face-centered cubic Ru / AM05 / volume 13.4 Å³ per atom [experiment: Ru (P63/mmc): volume 13.57 Å³/atom (diffraction)]
Ca2SiAl (space group Cmcm), on the lattice of Ca2GaAl / PBEsol / electron-phonon coupling constant λ 0.653 / electrons' mean free path at 300 K 3.663 nm
Nb2Pd3Pt3 (space group C222) / HISS / computed band gap 0.00 eV
Li2TlBiO4 (space group I-42m) / HSE06 / energy of formation -1.25 eV per atom
orthorhombic RbCuS (space group Cmcm) / HSE06 / computed band gap 2.77 eV
hexagonal PdSn (space group P6₃/mmc) / HISS (remark: without LO-TO splitting) / top optical phonon 222 cm⁻¹
rhombohedral CdZn₃SeTe₃ (space group R3m), under 2 GPa pressure / PBEsol (remark: without LO-TO splitting) / top optical phonon 229 cm⁻¹
Ca2PdRh (space group Fm-3m) / r²SCAN / electrons' mean free path at 300 K 30.88 nm
cubic Tl₃VSe₄ (space group I-43m), +3% (111) biaxial strain / PBEsol (remark: without LO-TO splitting) / top optical phonon 372 cm⁻¹ [experiment: unstrained Tl3VSe4 (I-43m): highest zone-centre phonon 366 cm⁻¹ (at 300 K, by Raman spectroscopy)]
rhombohedral RbAg₂RhF₆ (space group R-3) / SevenNet-l3i5 (machine-learned potential) / elastic constant C44 11.02 GPa / Poisson's ratio (Hill average) 0.377 / longitudinal speed of sound in a polycrystal 3.164 km/s / transverse speed of sound in a polycrystal 1.406 km/s / elastic Debye temperature 181.7 K
CdZn3STe3 (space group Amm2) / LDA+U / mean electron mass 0.12 electron masses
SnTiGe2Te2 (space group P4mm) / HSE06 / density of states within about 0.2 eV of the Fermi level 0.312 states/eV per atom
Y2AgAu3In2 (space group P-4m2) / r2SCAN+rVV10 / computed band gap 0.00 eV
tetragonal MgCd₃S₄ (space group P-4m2) / PET-MAD-S 1.6 (machine-learned potential) / energy of formation -1.04 eV per atom
B3N2P (space group I-4m2), -0.8% uniaxial strain along [110] / PBEsol on HSE06 bands+SOC / electron mobility at 300 K (mean over directions) 508.4 cm²/(V s) / electron mobility at 300 K (along the stress) 206.8 cm²/(V s) / electron mobility at 300 K (across the stress, on average) 659.3 cm²/(V s) / hole mobility at 300 K (mean over directions) 149.4 cm²/(V s) / hole mobility at 300 K (across the stress, on average) 131.6 cm²/(V s)
Ag2ScGaSSe3 (space group P1) / PBEsol / hole mass (harmonic mean over directions) 0.833 m_e / shear modulus (Hill average) 11.40 GPa / Young's modulus (Hill average) 32.02 GPa / Poisson's ratio (Hill average) 0.405 / longitudinal speed of sound in a polycrystal 3.748 km/s